Computed values

Q: What does SCAN give for rhombohedral Ba₂CuMg (space group No. 160)?
A: The volume is 41.5 Å³/atom.

Q: What does r2SCAN give for monoclinic BiK₃Mg₂O₆ (space group No. 12)?
A: The volume is 13.6 Å³/atom.

Q: What does PET-OMat-S (machine-learned potential) give for orthorhombic ordered Hf₀.₂₅Zr₀.₂₅Ti₀.₅TaGe (space group No. 38) (at p = 8 GPa)?
A: The volume is 17.1 Å³/atom.

Task: estimate the PET-OMAD-S (machine-learned potential) result for rhombohedral ordered In₀.₅Ga₀.₅N (space group No. 166) (-0.8% equibiaxial strain in (101̄0)).
Answer: volume 10.9 Å³/atom

Q: What does PBEsol give for orthorhombic CaO₃Sn (space group No. 63)?
A: The volume is 12.2 Å³/atom.
Measurements on CaO3Sn (Pm-3m) find a volume of 10.97 Å³/atom (diffraction).

Q: What does r2SCAN give for monoclinic CaCu₂S₃SeSi (space group No. 8)?
A: The volume is 20.4 Å³/atom.

Task: estimate the PBEsol result for tetragonal BeNaP (space group No. 129).
Answer: volume 15.5 Å³/atom

Q: What does LAK give for K2NiF4-type Ca₂O₄Si?
A: The volume is 10.7 Å³/atom.
Measurements on Ca2O4Si (P21/c) find a volume of 12.37 Å³/atom (diffraction).

Q: What does HSE06 give for monoclinic ordered HgS₀.₅Se₀.₂₅Te₀.₂₅ (space group No. 8)?
A: The volume is 29.1 Å³/atom.

Task: estimate the PBEsol result for rhombohedral GaHf₂Zn₃ (space group No. 166).
Answer: volume 15.9 Å³/atom

Task: estimate the PET-OMat-S (machine-learned potential) result for monoclinic ordered Sc₂Hf₀.₅Ti₀.₅Ir₃ (space group No. 12) (+1% equibiaxial strain in (100)).
Answer: volume 16.9 Å³/atom

Q: What does r2SCAN give for monoclinic Cd₂OSe (space group No. 8)?
A: The volume is 20.9 Å³/atom.

Q: What does PET-OMat-S (machine-learned potential) give for tetragonal Ag₂Hf (space group No. 129) (at p = 5 GPa)?
A: The volume is 18.4 Å³/atom.

Q: What does mBEEF give for trigonal KSScSe (space group No. 156)?
A: The volume is 27.3 Å³/atom.

Q: What does HSE06 give for cubic AlCu₇ (space group No. 225)?
A: The volume is 12.3 Å³/atom.

Task: estimate the PBEsol result for orthorhombic Au₃MnNb₃Ti₃Zr₂ (space group No. 35).
Answer: volume 17.2 Å³/atom

Q: What does r2SCAN give for MgGeS2 (space group R-3m)?
A: The volume is 18.9 Å³/atom.

Task: estimate the r2SCAN result for rhombohedral MgN₂Ti (space group No. 166) (at p = 3 GPa).
Answer: volume 9.6 Å³/atom

Task: estimate the MS0 result for orthorhombic CN₂Si (space group No. 31).
Answer: volume 8.9 Å³/atom

Q: What does PBEsol give for Hf3TiRh2 (space group P4mm) (-1.5% biaxial strain in the (001) plane)?
A: The volume is 17.2 Å³/atom.

Task: estimate the PBEsol result for tetragonal ordered Sc₀.₂₅In₀.₂₅Al₀.₅N (space group No. 115) (at p = 5 GPa).
Answer: volume 12.2 Å³/atom

Task: estimate the PBEsol result for CuAgAl2Se4 (space group I-4).
Answer: volume 22.7 Å³/atom

Task: estimate the HSEsol result for monoclinic NiY (space group No. 11) (remark: doubtful: it relaxed to a cell whose proportions differ from the given one's by over 8%).
Answer: volume 19.3 Å³/atom
As measured, NiY (Pnma) has a volume of 20.34 Å³/atom (diffraction).

Q: What does HSE06+D3(BJ) give for trigonal HfPt₃S₈ (space group No. 164) (+3% equibiaxial strain in (0001))?
A: The volume is 18.5 Å³/atom.